We ran HSE06 on Sc3Pd2In4 (space group P-6) and found that its atomic volume is 20 Å3/atom.

We ran PBEsol on BaNdMn2O5 (space group P4/mmm) and found that its density of states within about 0.2 eV of the Fermi energy is 0.677 states/eV per atom, its spin polarization around the Fermi energy is 60.26 % and its maximum local spin moment is 3.479 μ_B.

We ran PBEsol on cubic MoMnIrGe (space group F4̄3m) (remark: doubtful) and found that its atomic volume is 14 Å3/atom.

When orthorhombic NiIr₂Cu₃ (space group Pmmm) is calculated with PBEsol+SOC, the density of states within about 0.2 eV of the Fermi energy is 0.938 states/eV per atom.

When trigonal Sr₂ZnO₃ (space group P3̄m1) is calculated with PBEsol, the average electron effective mass is 0.32 m0.

When trigonal Nb₅TaC₃N₃ (space group P3m1) is calculated with HSE06 (remark: doubtful: it includes the strain energy of another functional's geometry), the formation energy per atom is -0.8 eV per atom.

In experiments on unstrained SnO2 (P42/mnm), the volume is 11.92 Å³/atom (diffraction). When rutile SnO2 (space group P42/mnm) (-1.5% biaxial strain in the (100) plane) is calculated with PBEsol, the atomic volume is 12 Å3/atom.

We ran r2SCAN on cubic Ca₈Pt (space group Fm3̄m) and found that its formation energy per atom is -0.3 eV per atom.

We ran r2SCAN on orthorhombic LaY₂RhPd₂Al₃ (space group Amm2) (-3% strain applied along the [001] axis) and found that its density of states within about 0.2 eV of the Fermi energy is 0.602 states/eV per atom.

We ran HSE06+D3 on YAlCl6 (space group C2) (+2% biaxial strain in the (001) plane, other dimensions held) and found that its average electron effective mass is 1.19 m0.

We ran OFR2 on La2Pt3ZnSn4 (space group P-4m2) and found that its density of states within about 0.2 eV of the Fermi energy is 0.403 states/eV per atom.

Experiment gives La2Ti2O7 (P21) a band gap of 3.8 eV (monoclinic perovskite). When La2Ti2O7 (space group P21) is calculated with DD-RSH-CAM+SOC, the calculated energy band gap is 5.7 eV.

When trigonal Sr₃Ag₂Zn₂Sb₄ (space group P3̄m1) ([11̄00]–[0001] shear strain: +2.25%) is calculated with PET-OMAD-S (machine-learned potential), the energy relative to the unstrained structure is 0.802 meV/atom and the stress in shear is 0.393 GPa.

We ran SevenNet-l3i5 (machine-learned potential) on hexagonal Hf₄MgC₂As (space group P6̄m2) and found that its atomic volume is 17 Å3/atom.

We ran evGW0@PBEsol on monoclinic Ba₂Hf₂ZrO₈ (space group C2/m) and found that its calculated energy band gap is 6.1 eV.

We ran PET-OMat-S (machine-learned potential) on monoclinic RbKCu₄Cl₄I₂ (space group Pm) ((100)-plane biaxial strain: +4.5%) and found that its atomic volume is 28 Å3/atom.